{"formula": "trigonal AsGa3InP3", "sg": "P3m1", "xc": "r²SCAN+rVV10", "V/N [Å3/atom]": 22.0}
{"formula": "rhombohedral C2TiV", "sg": "R-3m", "case": "ε_biax = -1% in the (11-20) plane", "xc": "PET-OMAD-S (machine-learned potential)", "V/N [Å3/atom]": 9.1}
{"formula": "orthorhombic Cs2ZnBr4 (cesium tetrabromozincate)", "sg": "Pnma", "case": "+0.5% axial strain in the [010] direction", "experimental value": "unstrained Cs2ZnBr4 (Pnma): volume 38.24 Å³/atom (diffraction)", "xc": "PET-MAD-S 1.6 (machine-learned potential)", "V/N [Å3/atom]": 38.4}
{"formula": "Ge7C", "sg": "P3m1", "xc": "revTPSS", "V/N [Å3/atom]": 20.4}
{"formula": "cubic perovskite SZO", "experimental value": "SrZrO3 (Pnma): volume 13.79 Å³/atom (diffraction)", "xc": "WC", "V/N [Å3/atom]": 14.1}
{"formula": "IrPd2NiGe2", "sg": "P-4m2", "case": "-1.6% uniaxial strain along [001]", "xc": "DFT (PBE)", "V/N [Å3/atom]": 14.8}
{"formula": "orthorhombic Al6TaTi", "sg": "Cmmm", "case": "ε_biax = +3% in the (010) plane", "xc": "PET-OMAD-S (machine-learned potential)", "V/N [Å3/atom]": 16.3}
{"formula": "tetragonal GeMg2N4Si", "sg": "I-4", "case": "under 2.5 GPa pressure", "xc": "DFT (PBEsol)", "V/N [Å3/atom]": 11.0}
{"formula": "rhombohedral ordered Si2.5Ge0.5C2", "sg": "R3m", "xc": "DFT (LDA)", "V/N [Å3/atom]": 12.0}
{"formula": "tetragonal CuNa3O3", "sg": "P42/mnm", "experimental value": "CuNa3O3 (Cmce): volume 12.85 Å³/atom (diffraction)", "xc": "SevenNet-l3i5 (machine-learned potential)", "V/N [Å3/atom]": 13.7}
{"formula": "trigonal Br2Cu3I", "sg": "P-3m1", "xc": "DFT (LDA)", "V/N [Å3/atom]": 19.3}
{"formula": "wurtzite cadmium(II) oxide", "sg": "P63mc", "case": "ε_biax = +1% in the (11-20) plane", "experimental value": "unstrained CdO (Fm-3m): volume 12.95 Å³/atom (diffraction)", "xc": "DFT (PBE)", "V/N [Å3/atom]": 17.2}
{"formula": "tetragonal CuGaSe2 (copper gallium selenide)", "sg": "P4/mmm", "experimental value": "CuGaSe2 (I-42d): volume 21.76 Å³/atom (293 K, diffraction)", "xc": "DFT (PBEsol)", "V/N [Å3/atom]": 17.7}
{"formula": "orthorhombic SiSn2", "sg": "Imma", "case": "-0.5% axial strain in the [010] direction", "xc": "vdW-DF", "V/N [Å3/atom]": 32.5}
{"formula": "trigonal MoC (molybdenum monocarbide)", "sg": "P3m1", "xc": "DFT (r2SCAN)", "V/N [Å3/atom]": 11.9}
{"formula": "orthorhombic GeSi5W3", "sg": "Fmm2", "case": "under 5 GPa pressure", "xc": "DFT (PBEsol)", "V/N [Å3/atom]": 13.3}
{"formula": "monoclinic PtSi4TiZr2", "sg": "Pm", "case": "ε_biax = -1% in the (100) plane", "xc": "CHGNet 0.3.0 (machine-learned potential)", "V/N [Å3/atom]": 16.4}
{"formula": "tetragonal AlBiO6Ti2", "sg": "P4/mmm", "case": "under 10 GPa pressure", "xc": "DFT (r2SCAN)", "V/N [Å3/atom]": 11.4}
{"formula": "monoclinic CdPTe3", "sg": "C2/m", "case": "ε_biax = -3% in the (001) plane", "xc": "PBE+D3(BJ)", "V/N [Å3/atom]": 28.6}
{"formula": "HgMgSeTe", "sg": "R3m", "xc": "DFT (PBE)", "V/N [Å3/atom]": 31.9}
{"formula": "trigonal ordered Mg0.2Zn0.8O", "sg": "P3m1", "case": "ε_biax = -0.5% in the (0001) plane", "xc": "DFT (PBEsol)", "V/N [Å3/atom]": 11.8}
{"formula": "orthorhombic AlIn2N7Sc4", "sg": "Imm2", "xc": "DFT (PBE)", "V/N [Å3/atom]": 11.6}
{"formula": "cubic HfO6Sr2Zr", "sg": "Fm-3m", "xc": "DFT (PBE)", "V/N [Å3/atom]": 14.4}
{"formula": "SnTiS2Se2", "sg": "P3m1", "xc": "optB88-vdW", "V/N [Å3/atom]": 22.9}